Calculated properties

HfCoNiSi₂ (space group I4̄m2), biaxial ε_∥ = +0.75%, (100) plane | DFT (PBEsol) | V/N: 13 Å3/atom
SiGe₁₁ (space group P3m1), -0.75% strain applied along the [112̄0] axis | DFT (PBE) | V/N: 23 Å3/atom
InAs (space group Cmcm) | GFN1-xTB (tight binding) (remark: doubtful: it relaxed to a cell whose proportions differ from the given one's by over 8%) | V/N: 18 Å3/atom; vs expt.: InAs (F-43m): volume 27.79 Å³/atom (diffraction)
PbTaGe₂ (space group Pmm2) | PET-OMAD-S (machine-learned potential) | V/N: 25 Å3/atom
Sn₂BiTaO₆ (space group R3̄) | LAK | V/N: 16 Å3/atom
Mg₂Cd₄Se₃Te₃ (space group P3m1) | DFT (PBEsol) | V/N: 31 Å3/atom
Fe₁₅Co (space group Pm3̄m), +1% strain applied along the [001] axis | MACE-MPA-0 (machine-learned potential) | V/N: 12 Å3/atom
SnGeSi (space group Imm2), biaxial ε_∥ = +1.6%, (100) plane | DFT (r2SCAN) | V/N: 26 Å3/atom
AgZn₃ (space group P6̄m2), biaxial ε_∥ = +1.2%, (0001) plane | optB88-vdW | V/N: 16 Å3/atom
AuAg₉In₂ (space group Cmmm), P = 12 GPa | DFT (PBE) | V/N: 17 Å3/atom
ordered Hf₀.₂₅Ti₀.₇₅O₂ (space group Fmm2), P = 3 GPa | DFT (PBEsol) | V/N: 25 Å3/atom
CoSi (space group P6₃/mmc) | WC | V/N: 12 Å3/atom
Na₂SnMoO₆ (space group R3̄) | DFT (PBE) | V/N: 12 Å3/atom
ordered GaP₀.₅As₀.₅ (space group Pm), ordered Pm structure with 44% unlike-atom pairs | SevenNet-l3i5 (machine-learned potential) | V/N: 22 Å3/atom
Nb₂CrSe₄ (space group C2/m), +2% strain applied along the [100] axis | SevenNet-0 (machine-learned potential) | V/N: 20 Å3/atom; vs expt.: unstrained Nb2CrSe4 (C2/m): volume 19.17 Å³/atom (diffraction)
NbWTi2O8 (space group Pm), +2.4% biaxial strain in the (100) plane | PET-OMat-S (machine-learned potential) | V/N: 12 Å3/atom
Cu2PbTiSe4 (space group I-4) | DFT (PBE) | V/N: 26 Å3/atom
α-cristobalite SiO₂ | rVV10 | V/N: 14 Å3/atom; vs expt.: volume 14.27 Å³/atom (296 K, diffraction)
SnTi₅N₈ (space group R3̄m) | MACE-MPA-0 (machine-learned potential) | V/N: 11 Å3/atom
ordered In₀.₅Al₀.₅As₀.₅Sb₀.₅ (space group R3m) | PET-MAD-S 1.6 (machine-learned potential) | V/N: 29 Å3/atom
TaAs (space group I4₁md) | DFT (PBEsol) | V/N: 17 Å3/atom
InAu7O4 (space group C2/m) | MACE-MPA-0 (machine-learned potential) | V/N: 19 Å3/atom
ordered LaPd₂Ga₁.₅Al₁.₅ (space group P6/mmm), biaxial ε_∥ = +1%, (101̄0) plane | DFT (PBEsol) | V/N: 18 Å3/atom
cubic SrTiO3 (space group Pm-3m), at 2 GPa | DFT (PBEsol) | V/N: 12 Å3/atom; vs expt.: SrTiO3 (Pm-3m) at ambient pressure: volume 11.91 Å³/atom (diffraction)